DFT results

Q: What does r²SCAN+D3(BJ) give for LiI in Fm-3m?
A: The volume is 26.5 Å³ per atom.
As measured, it has a volume of 27.00 Å³/atom (diffraction).

Task: estimate the rigid-ion Morse (force field) result for Ti₃SrBa₂O₉ in Cmmm, no. 65 (-0.8% axial strain in the [100] direction).
Answer: volume 12.5 Å³ per atom

Q: What does WC give for TaBiSr₂O₆ in Amm2, no. 38 (biaxially strained by +2% in the (010) plane)?
A: The energy relative to the unstrained cell is 3.824 meV/atom and the mean in-plane stress, positive in tension is 1.781 GPa.

Q: What does SCAN give for Li₆PAs in P6̄m2, no. 187 (biaxially strained by +1.5% in the (101̄0) plane)?
A: The hole mass (harmonic mean over directions) is 0.533 m_e, the energy relative to the unstrained cell is 2.032 meV/atom and the mean in-plane stress, positive in tension is 1.415 GPa.

Q: What does TPSS give for La₂O₂Se in P3̄m1, no. 164 (+1% axial strain in the [0001] direction)?
A: The calculated band gap is 2.50 eV.

Task: estimate the r²SCAN+D3(BJ) result for PtVS₄ in P2/m, no. 10.
Answer: density of states within about 0.2 eV of the Fermi level 0.433 states/eV per atom, spin polarisation near the Fermi level 63.97 % and largest spin moment on one atom 1.212 μB

Q: What does HSE06@PBE give for GaAl₃P₄ in Cm, no. 8?
A: The calculated band gap is 2.38 eV.

Task: estimate the LDA result for delta1-MoN.
Answer: volume 9.7 Å³ per atom
As measured, MoN (P63mc) has a volume of 10.01 Å³/atom (diffraction).

Q: What does r²SCAN give for InN?
A: The volume is 15.6 Å³ per atom.
Measurements on it find a volume of 15.39 Å³/atom (diffraction).

Q: What does PBE give for Ti₃Ta₃C₄ in P3m1, no. 156 (remark: doubtful: it includes the strain energy of another functional's geometry)?
A: The energy of formation is -0.56 eV per atom.

Q: What does LDA give for CuTe in Fm3̄m, no. 225?
A: The transverse speed of sound in a polycrystal is 1.926 km/s and the elastic Debye temperature is 239.4 K.

Q: What does SevenNet-0 (machine-learned potential) give for ZnCdSeTe in P3m1, no. 156 (remark: without LO-TO splitting)?
A: The top optical phonon is 178 cm⁻¹.